Calculated properties

C4Cl4S3 in P-1, no. 2, -1.5% (001) biaxial strain; rVV10; volume 19.8 Å³/atom; vs measured: unstrained C4Cl4S3 (P-1): volume = 21.18 Å³/atom (180 K, diffraction)